{"formula": "GaCo₄Mn₁₅", "sg": "P4/mmm, No. 123", "xc": "DFT-r2SCAN", "field gradient Vzz (Ga) [×10²¹ V/m²]": 2.12, "field gradient's asymmetry (Ga)": 0.00, "quadrupole coupling size (Ga) [MHz]": 8.79, "highest NQR line (Ga) [MHz]": 4.39}
{"formula": "C₇H₁₂O₁₀SZn", "sg": "Cc, No. 9", "xc": "r²SCAN+rVV10", "electron mass (along c) [m_e]": 4.2}
{"formula": "C₆H₆BrFeNO₃S₂", "sg": "P2₁/c, No. 14", "xc": "r²SCAN+rVV10", "volume [Å³/atom]": 13.3, "experiment": "volume 14.25 Å³/atom (150 K, diffraction)"}
{"formula": "VPd2Pt", "sg": "P21/m", "xc": "DFT-r2SCAN", "mean spins with what they induce (V) [μB]": 1.23}
{"formula": "MgHf2Nb3N6", "sg": "C2/m", "xc": "DFT-r2SCAN", "permittivity at 633 nm (ε1)": -4.3, "permittivity at 633 nm (ε2)": 14}
{"formula": "IrRh₈", "sg": "I4/mmm, No. 139", "xc": "DFT-r2SCAN", "reflectance (450 nm) [%]": 77, "reflectance (550 nm) [%]": 83, "reflectance (633 nm) [%]": 83, "reflectance (650 nm) [%]": 82}
{"formula": "La₄As₂PS", "sg": "P2/m, No. 10", "xc": "r²SCAN+rVV10", "unscreened plasma energy of free electrons [eV]": 3.36, "lowest plasmon [eV]": 1.06, "width of clear window above plasmon [eV]": 0.37, "sunlight absorbed by an opaque piece [%]": 67, "daylight through a 10 nm film [%]": 50, "width of hyperbolic range [eV]": 0.00}
{"formula": "Cd₈Pt₄Ca₃", "sg": "Fm3̄m, No. 225", "xc": "DFT-r2SCAN", "interband ε2 (3 eV)": 8.2, "interband ε2 (5 eV)": 4.3}